PBE predicts that the (0 0 1) face of zirconium tantalum carbide ZrTa2C3 (space group Immm) (d_slab = 19.3 Å) has a vacuum work function of 4.2 eV. HSE06 gives N_{O} (site 2 of 6) in magnesium cadmium zinc oxide MgCdZn4O6 (space group P1) (1 in every 12 substituted) a calculated largest Eg near the Fermi energy of 1.556 eV, a calculated HOMO-LUMO energy gap ΔEHL of 0.000 eV, a total spin moment per cell of 1 Bohr magnetons and a highest spin moment of any atom of 0.408 Bohr magnetons. PBE predicts that the (11-20) face of intermetallic Ni2AuIn2 (space group P3m1) (d_slab = 6.4 Å) has a DOS near EF (about ±0.2 eV) of 0.598 states/eV per atom. PBEsol predicts that the zinc cadmium telluride Zn3CdTe4 (space group P-43m) has a frequency of the highest optical mode at Γ in the computed cell of 179.1 cm-1 and an alloy formation enthalpy from the R3m parent compounds ZnTe and CdTe of 9.813 meV/atom. PBE+D3(BJ) predicts that AlGa5P3As3 (space group Pmm2) has a calculated largest Eg near the Fermi energy of 1.284 eV and a calculated HOMO-LUMO energy gap ΔEHL of 1.284 eV. r2SCAN+D3(BJ) predicts that Br_{S} (next to 2 Pd and 1 Pt) in PdPtTe2S2 (space group Pm) (1 in every 8 substituted) (remark: doubtful: the cell's symmetry or starting geometry may have kept it from a lower structure) has a lattice parameter a of 4.978 Å, a b lattice parameter of 3.824 Å, a c-axis lattice parameter of 6.661 Å, an average of the 3 shortest interatomic distances from the doping site of 2.693 Å and a change in cell volume per atom of 2.935 %. PBEsol gives the (1 0 0) face of ThGe2 (thorium digermanide) (space group Cmmm) (d_slab = 4.0 Å) a surface energy of 1.3 J m⁻². r2SCAN+rVV10 predicts that a sheet of MnOF (space group Pnma) (1 layer) has a vacuum work function of 7.1 eV. WC gives the (0 0 1) face of TiO2 (titanium dioxide) (space group Pnma) (d_slab = 4.5 Å) an E_vac − E_CBM of 4.0 eV. When TiO2 (rutile, P42/mnm) is measured, the electron affinity is 4 eV (single crystal, derived from Au barrier height, assuming effective mass 9 m0, Au Schottky barrier). r2SCAN+rVV10 gives the (1 0 1) face of barium cobalt arsenide BaCo2As2 (space group I4/mmm) (d_slab = 7.3 Å) (remark: doubtful: it includes the strain energy of another functional's geometry) a surface energy of 1.1 J m⁻². GLLB-SC predicts that a two-dimensional structure of HfNCl (hafnium nitride chloride) (space group Pmmn) (number of layers: 1) has a calculated direct gap Eg,dir of 3.826 eV. Measurements on bulk HfNCl (R-3m) find a smallest direct gap of 4.0 eV (powder, optical spectroscopy). r2SCAN predicts that Li2FeCl4 (lithium iron(II) chloride) (space group Cmmm) has a highest spin moment of any atom of 3.525 Bohr magnetons.